Computed values

## AgYSn$_{2}$ (space group P4/mmm, #123)
DFT-HSE06 results
electronic density of states near the Fermi level (within about 0.2 eV): 0.329 states/eV per atom

## In$_{2}$AlSb$_{3}$ (space group Cm, #8)
DFT (LDA) results
electronic density of states near the Fermi level (within about 0.2 eV): 0.402 states/eV per atom

## LaRhP (space group I41md), -0.8% uniaxial strain along [110]
r2SCAN+rVV10 results
electronic density of states near the Fermi level (within about 0.2 eV): 0.511 states/eV per atom
E$_{strain}$: 0.443 meV per atom
uniaxial normal stress (compression negative): -0.958 GPa

## GaSeF (space group C2/m, #12)
r2SCAN+D3(BJ) results
ρ$_{calc}$: 4.815 g cm⁻³
unit cell dimension b: 3.763 Å
c-axis lattice parameter: 5.343 Å
β angle of the conventional unit cell: 113.8 °

## TiPt4Al (space group Cmmm), +3% biaxial strain in the (001) plane
DFT-HSE06 results
lowest ω$_{opt}$(Γ) (< 0 if imaginary): 51.05 cm^-1

## L12 TaCo$_{3}$ (space group Pm-3m, #221), +0.75% (001) biaxial strain
PET-MAD-S 1.6 (machine-learned potential) results
E$_{strain}$: 1.563 meV per atom
average in-plane stress (σ$_{xx}$ + σ$_{yy}$)/2 (tensile > 0): 2.903 GPa

## Pb$_{4}$SnSe$_{2}$Te$_{3}$ (space group R3m, #160)
PET-OMat-S (machine-learned potential) results
remark: without LO-TO splitting
highest Γ-point phonon frequency: 141 cm^-1

## Na$_{3}$TaSe$_{2}$S$_{2}$ (space group Fmm2, #42)
DFT-PBEsol results
remark: doubtful
directionally averaged hole effective mass (harmonic mean): 6.319 mₑ

## SrLi$_{2}$SiTe$_{4}$ (space group I-42m, #121), +2.4% biaxial strain parallel to (001), zero out-of-plane strain
GLLB-SC results
computed minimum vertical band gap: 1.670 eV

## ScIn2N3 (space group Cmc21)
DFT-r2SCAN results
remark: without LO-TO splitting
highest Γ-point phonon frequency: 631 cm^-1

## Be$_{2}$SnGeP$_{4}$ (space group I-4, #82), -1.5% biaxial strain parallel to (001), zero out-of-plane strain
DD-RSH-CAM results
computed energy gap: 1.57 eV

## LuWO4 (space group Cmmm)
DFT-HSE06 results
remark: doubtful: a missing or small moment may come from starting with too little spin, or none
computed energy gap: 0.00 eV

## tetragonal perovskite PbTiO$_{3}$, uniaxially strained by -1% along [100]
mBEEF results
V/N: 14.0 Å3/atom
observed: unstrained PbTiO3 (P4mm): volume 12.67 Å³/atom (158 K, diffraction)

## Au$_{2}$SnSb (space group R-3m, #166)
HSE12s results
V/N: 23.1 Å3/atom

## Pt$_{2}$Si$_{2}$SO$_{5}$ (space group Cm, #8)
r2SCAN+rVV10 results
remark: doubtful
directionally averaged hole effective mass (harmonic mean): 0.708 mₑ

## KSmSe$_{2}$ (space group R-3m, #166)
optB86b-vdW+U results
computed energy gap: 0.00 eV